According to r²SCAN+rVV10, SrRhSn2 in Cmcm has a volume of 24.0 Å³ per atom.

At the r²SCAN+rVV10 level, hP12-WB2 in P63/mmc shows a volume of 9.1 Å³ per atom. As measured, it has a volume of 8.91 Å³/atom (diffraction).

At the r²SCAN level, ScAuAl in P-62c shows a volume of 18.4 Å³ per atom.

According to HSE06, Si31Bi in I-43m has a volume of 20.5 Å³ per atom.